{"compound": "β-Sr₂SiO₄", "space_group": "P2₁/c, monoclinic", "method": "an optimally tuned hybrid with spin-orbit coupling", "calculated bandgap energy [eV]": 7.82}
{"compound": "LuMoO4", "space_group": "C2/c", "method": "HSE06 hybrid DFT", "calculated bandgap energy [eV]": 1.45}
{"compound": "rubidium yttrium oxide (RbYO₂)", "space_group": "R3̄m, rhombohedral", "method": "HSE06 hybrid DFT", "calculated bandgap energy [eV]": 5.16}
{"compound": "lithium copper tantalum selenide (LiCu₂TaSe₄)", "space_group": "P4̄2m, tetragonal", "method": "HSE06 hybrid DFT", "calculated bandgap energy [eV]": 2.43}
{"compound": "magnesium hafnium fluoride (MgHfF₆)", "space_group": "Fm3̄m, cubic", "method": "r2SCAN meta-GGA", "calculated bandgap energy [eV]": 8.37}
{"compound": "pseudocubic Si₃P₄", "space_group": "P4̄3m, cubic", "method": "DD-r2SCANH", "calculated bandgap energy [eV]": 1.00}
{"compound": "Mg₂GaAsN₄", "space_group": "Pmn2₁, orthorhombic", "method": "HSE06 hybrid DFT", "calculated bandgap energy [eV]": 3.56}
{"compound": "strontium niobium oxide (Sr₃Nb₂O₇)", "space_group": "Cmcm, orthorhombic", "method": "r2SCAN meta-GGA", "calculated bandgap energy [eV]": 0.00}
{"compound": "Ba₄Ge₂Te₅Se₃", "space_group": "P1, triclinic", "method": "HSE06 hybrid DFT", "calculated bandgap energy [eV]": 1.46}
{"compound": "LaIn3", "space_group": "Pm-3m", "system": "no spin", "method": "r2SCAN meta-GGA", "calculated bandgap energy [eV]": 0.00, "measured": "LaIn3 (AuCu3 type, Pm-3m): band gap = 0 eV (a metal, no gap)"}
{"compound": "cadmium zinc sulfide (Cd₃ZnS₄)", "space_group": "P4̄3m, cubic", "method": "HSE06 hybrid DFT", "calculated bandgap energy [eV]": 2.37}
{"compound": "Cu₂CdSiTeS₃", "space_group": "Cm, monoclinic", "method": "HSE06 hybrid DFT", "calculated bandgap energy [eV]": 1.73}
{"compound": "LiCa₃Zr₃TaO₁₂", "space_group": "P2₁, monoclinic", "method": "HSE06 hybrid DFT", "calculated bandgap energy [eV]": 5.73}
{"compound": "molybdenum rhenium carbide (Mo₃Re₂C)", "space_group": "P4₁32, cubic", "method": "r2SCAN meta-GGA", "calculated bandgap energy [eV]": 0.00}
{"compound": "magnesium tantalum nitride (Mg₂TaN₃)", "space_group": "Cmc2₁, orthorhombic", "method": "G0W0 with spin-orbit coupling", "calculated bandgap energy [eV]": 4.60}
{"compound": "Mg₃SbN", "space_group": "Pm3̄m, cubic", "method": "HSE06 hybrid DFT", "calculated bandgap energy [eV]": 1.42, "measured": "Mg3SbN (Pm-3m): smallest direct gap = 1.3 eV (film, 295 K, optical absorption onset)"}
{"compound": "intermetallic Zr₂CdTl", "space_group": "Cmmm, orthorhombic", "method": "r2SCAN meta-GGA", "calculated bandgap energy [eV]": 0.00}
{"compound": "yttrium scandium sulfide (Y₃ScS₆)", "space_group": "Pnnm, orthorhombic", "method": "HSE06 hybrid DFT", "calculated bandgap energy [eV]": 1.39}
{"compound": "paraelectric LiNbO₃", "method": "B3LYP", "calculated bandgap energy [eV]": 4.23, "measured": "LiNbO3 (ferroelectric, R3c): optical gap = 3.78 eV (direct, optical absorption)"}
{"compound": "Nb8InC4", "space_group": "C2/m", "method": "r2SCAN meta-GGA", "calculated bandgap energy [eV]": 0.00}
{"compound": "ZnScGaO4", "space_group": "R3m", "method": "HSE06 hybrid DFT", "calculated bandgap energy [eV]": 4.25}
{"compound": "magnesium cadmium telluride (MgCdTe₂)", "space_group": "P4̄m2, tetragonal", "method": "HSE06 hybrid DFT", "calculated bandgap energy [eV]": 2.36}
{"compound": "K₂SiAs₂", "space_group": "Ibam, orthorhombic", "method": "HSE06 with spin-orbit coupling", "calculated bandgap energy [eV]": 1.72}
{"compound": "YGeH", "space_group": "Cmcm, orthorhombic", "method": "HSE06 hybrid DFT", "calculated bandgap energy [eV]": 0.00}